Computed values

* Sc$_2$NbMo$_3$ [No. 166]: DFT-PBEsol compression modulus 159 GPa
* BaVO$_2$H [No. 123]: DFT-PBEsol compression modulus 129 GPa
* Pt6GaSn [Fm-3m], at 3 GPa: MS2 mean density of states in a window of roughly ±0.2 eV centred on E$_F$ 0.481 states/eV per atom
* Nb$_6$Mg$_3$Ag [No. 38], on the lattice of Nb6AgHg3: r2SCAN+SOC mean density of states in a window of roughly ±0.2 eV centred on E$_F$ 0.712 states/eV per atom
* Pt$_8$Sn [No. 139], -0.8% biaxial strain in the (110) plane: PET-OMat-S (machine-learned potential) volume per atom 16.0 A^3/atom
* C14 TiCr$_2$, at 9 GPa: vdW-DF3-opt1 mean density of states in a window of roughly ±0.4 eV centred on E$_F$ 0.756 states/eV per atom
* Si2H2Cl4 [P21/c]: HSE06+BSE lowest direct exciton binding energy 1.771 eV, refractive index at 589 nm including excitonic effects 1.830
* AlN (aluminum nitride) [No. 216], at 9 GPa: DFT (LDA) volume per atom 9.8 A^3/atom; vs experiment: AlN (P63mc) at ambient pressure: volume 10.43 Å³/atom (diffraction)
* La$_2$CoIr$_3$B$_4$C$_2$ [No. 132]: MACE-MPA-0 (machine-learned potential) E$_{form}$ -0.56 eV/atom
* Ni$_8$AuAgSn$_2$ [No. 156]: TM mean density of states in a window of roughly ±0.4 eV centred on E$_F$ 1.035 states/eV per atom
* LuScMn$_4$C$_4$ [No. 22], +3.6% biaxial strain in the (001) plane: r2SCAN+SOC mean density of states in a window of roughly ±0.2 eV centred on E$_F$ 0.765 states/eV per atom
* ScCo$_2$C [No. 180]: DFT-PBEsol mean density of states in a window of roughly ±0.4 eV centred on E$_F$ 0.872 states/eV per atom